Formula  Space group  Case  measured  Functional  Remark  Result
tetragonal SnFe2BaO6  P4/mmm  -  -  optB88-vdW  -  spin polarization near EF 8.46 %; highest spin moment of any atom 2.849 Bohr magnetons
hexagonal Pt6TiGe6  P6/mmm  -  -  WC  -  spin polarization near EF 14.50 %; highest spin moment of any atom 0.646 Bohr magnetons
orthorhombic V2SSe3  Pmn21  +1.5% biaxial strain in the (001) plane  -  r2SCAN+rVV10  -  spin polarization near EF 77.19 %; highest spin moment of any atom 1.333 Bohr magnetons; strain energy per atom 3.551 meV atom⁻¹; average in-plane normal stress (+ tensile, − compressive) 1.897 GPa
CoPt7  Fm-3m  +2% biaxial strain in the (001) plane, other dimensions held  -  HISS  -  spin polarization near EF -38.87 %; highest spin moment of any atom 2.581 Bohr magnetons
monoclinic Mn3SeO8  P2  -  -  r2SCAN  not the ground state  spin polarization near EF 96.60 %; highest spin moment of any atom 2.923 Bohr magnetons
orthorhombic Ga5AlCu2Ce2  Amm2  -  -  PBEsol  doubtful  spin polarization near EF 59.68 %
pyrochlore V2Lu2O7  -  at 8 GPa  V2Lu2O7 (Fd-3m) at ambient pressure: ordered moment = 0.95 μB (powder, for V, 5 K, SQUID saturation moment per V)  r2SCAN  -  spin polarization near EF 99.97 %; highest spin moment of any atom 1.002 Bohr magnetons
cubic GaMo4Te4Se4  F-43m  -  -  PBEsol  doubtful: the smearing may have much effect on the result  spin polarization near EF -5.57 %; highest spin moment of any atom 0.140 Bohr magnetons
tetragonal RhCo  P4/nmm  -  -  HSE06  -  spin polarization near EF -50.68 %; highest spin moment of any atom 2.197 Bohr magnetons
LuFe2CoC  P4/mmm  -  -  r2SCAN  -  spin polarization near EF -53.96 %; highest spin moment of any atom 2.506 Bohr magnetons
La2Ni3MnSi4  P-4m2  on the lattice of La2Ni3MnGe4  -  r2SCAN  doubtful  spin polarization near EF 1.55 %
tetragonal PdFeP  P4/nmm  -  -  PBEsol  doubtful: two programs disagree under PBEsol  spin polarization near EF -29.85 %
trigonal Sn3V2S6Se4  P3m1  +1% uniaxial strain along [11-20]  -  rev-vdW-DF2  -  spin polarization near EF 67.84 %; highest spin moment of any atom 1.194 Bohr magnetons; strain energy per atom 0.439 meV atom⁻¹; axial stress under uniaxial loading (tensile positive) 0.830 GPa
rhombohedral PrKS2  R-3m  -  -  TM  -  spin polarization near EF 100 %; highest spin moment of any atom 1.929 Bohr magnetons
Pr2ZrO2  I4/mmm  -  -  MS1  -  spin polarization near EF 46.83 %; highest spin moment of any atom 1.756 Bohr magnetons
pyrochlore V2Y2O7  -  at 6 GPa  -  optPBE-vdW  -  spin polarization near EF 98.01 %; highest spin moment of any atom 1.005 Bohr magnetons